SrTiO3 (Amm2) by HSEsol => theoretical energy gap 3.41 eV; vs experimental value: SrTiO3 (perovskite): band gap = 3.2 eV (n-type anode, band-gap light photon energy)
WMoSe4, sheet by PBEsol (remark: doubtful: the gap is so narrow that the bands may be crossed or inverted) => theoretical energy gap 0.02 eV
rocksalt MgS (Fm-3m, cubic) by GW (G₀W₀@PBE) => theoretical energy gap 4.26 eV
orthorhombic ordered Mg0.25Zn0.75O (Amm2, orthorhombic), -2.4% uniaxial strain along [010] by HSE06@PBE => theoretical energy gap 2.97 eV; vs experimental value: Mg0.25Zn0.75O (alloy, P63mc): band gap = 3.83 eV (film, optical absorption)
tetragonal lithium gold rhenium oxide LiAuRe2O8 (I-4, tetragonal) by HSE06@PBE => theoretical energy gap 2.46 eV
orthorhombic ordered SnSe0.5Te0.5 (Amm2, orthorhombic), +3% biaxial strain in the (001) plane by PBE0 => theoretical energy gap 1.21 eV
high-pressure rhombohedral KO3Cl by HSE06@PBE => theoretical energy gap 6.76 eV; vs experimental value: KO3Cl (P21/m): band gap = 8.0 eV (reflection and photoemission yield spectra)
W3S5Se, two-dimensional crystal, +1.5% uniaxial strain along a shortest lattice vector by GFN1-xTB (tight binding) => theoretical energy gap 2.04 eV